- Sc6Ru7Al16 (310) (space group Fm-3m): r2SCAN+rVV10 surface energy 2.14 J m⁻²
- BaHgO2 (space group R-3m): HSE06+D3 mean atomic volume 23.0 A^3/atom; vs expt.: BaHgO2 (P6322): volume = 20.59 Å³/atom (diffraction)
- Ni5Rh6 (space group P-1), double counting: fixed, kelvin: 600: r2SCAN+DMFT at 600 K with a fixed double counting minimum of the magnetic-ion character at the VBM and at the CBM (DMFT, 0 if gapless or if the gap is set by a wide band) 0.00 %
- BaSrNi2O6 (space group P-6m2), non-spin-polarized: r2SCAN mean atomic volume 12.6 A^3/atom
- CsAgSn3 (space group I4mm): r2SCAN+rVV10 incompressibility 40 GPa
- spinel HgCr2O4: r2SCAN (remark: the magnetic order is undecided) net spin moment 0.86 μB/atom
- chalcopyrite CdGeAs2 (100) (space group I-42d): r2SCAN+rVV10 surface energy 0.80 J m⁻²
- BaSn2P2 (space group R-3m): the study of doping limits (r2SCAN+rVV10, against HSE06's band edges) n-type pinning energy below the CBM 0.22 eV, p-type dopability limit above the valence band edge -1.57 eV, lesser of the p-type doping limit above E_V and the n-type doping limit below E_C -1.57 eV
- Cu5Sn2S7 (22-3) (space group C2): r2SCAN (remark: on the first side of (22−3), O next to Sn, H to S) energy barrier for H2O dissociation from the molecularly adsorbed state (r²SCAN) 0.30 eV, r²SCAN transition state energy for dissociative chemisorption of H2O -0.838 eV, r2SCAN energy of H2O fragments coadsorbed on neighboring sites -1.14 eV
- ScReAl (space group Imma): r2SCAN mean atomic volume 17.1 A^3/atom
- V2Mo13 (012) (space group P-1): r2SCAN surface energy 3.39 J m⁻²
- Cu8In7AlSe8S8 (space group C2): r2SCANh E_f -0.68 eV atom⁻¹
- Ge3SeS2 (space group P3m1): rev-vdW-DF2 calculated density 4.67 g/cm3, decomposition energy (negative if stable) 27 meV per atom
- Ba3Zn5In2O11 (space group F-43m): an optimally tuned hybrid (PBE-based) tuned SR EXX fraction 23.8 %, quadratic spread of the Wannier function used to tune the functional 1.92 Å²
- Ag16Sn7MoSe16S8 (space group Pm): r2SCAN+rVV10 mean atomic volume 25.8 A^3/atom
- Rb3Nb(O2)4 (space group I-42m): r2SCAN+rVV10 mean atomic volume 16.2 A^3/atom
- Sr3CaO4 (100) (space group Pm-3m): r2SCAN (remark: with the H2O and NH3 split) ΔΔE_ads(H2O − NH3) at a metal/metalloid ion site -0.83 eV
- tri-α-PbO2-type ZnTa2O6, magnesium interstitial: the study of a defect (r2SCAN, against HSE06's band edges, with one trapped carrier's self-interaction removed) ΔH_f of the defect at E_F = E_VBM + E_g/2 in its most favorable growth limit -0.87 eV, midgap interstitial formation energy E_form relative to the elemental phase -3.94 eV
- TiRh3Zn2 (10-13) (space group P-3m1): r2SCAN+rVV10 surface energy 2.51 J m⁻²
- Th4GeAs3 (space group Pm-3m): r2SCAN+rVV10 calculated density 9.36 g/cm3, decomposition energy (negative if stable) -3 meV per atom, crystal binding energy relative to isolated atoms 6.28 eV atom⁻¹, density of states at the Fermi level 0.50 per eV per atom
- Zr3Tc3SiP2 (space group P-62m): r2SCAN net spin moment 0.00 μB/atom
- Nb6FeAl (space group Pm-3): r2SCAN net spin moment 0.00 μB/atom
- Ti2CuSi2 (310) (space group P4/mbm): r2SCAN surface energy 1.88 J m⁻²
- Sc2CoSi2 (space group C2/m), (20-1) surface: r2SCAN work function 3.21 eV
- Lu15Bi16ReO48 (1-10) (space group P1): r2SCAN surface energy 0.74 J m⁻²
- UCoGe (210) (space group Pnma): r2SCAN surface energy 1.48 J m⁻²
- Mg4Rh3Zn (space group I4/mmm): r2SCAN E_f -0.45 eV atom⁻¹
- Bi2O2(SO4) (space group C2/c), bismuth-site chromium: r2SCAN, against HSE06's band edges donor ionisation energy (E_C − E_D) 2.66 eV, acceptor ionisation energy (E_A − E_V) 2.84 eV, min(E_T − E_V, E_C − E_T) for the deepest defect level 1.37 eV
- Cd4TeSe2S (space group I-42m): r2SCAN mean atomic volume 29.3 A^3/atom
- Pd3Tl2SeS (0001) (space group R3m): r2SCAN E_ad of H using r²SCAN 0.02 eV, E_ad of S using r²SCAN -0.245 eV, r²SCAN adsorption energy difference ΔE_H* − ΔE_S* 0.26 eV
- Au4Ga3Sb3 (01-12) (space group P3m1): r2SCAN surface energy 0.50 J m⁻²
- Ba3La2Ti2Nb2O15 (space group P-3m1): HSE06 calculated band gap 4.03 eV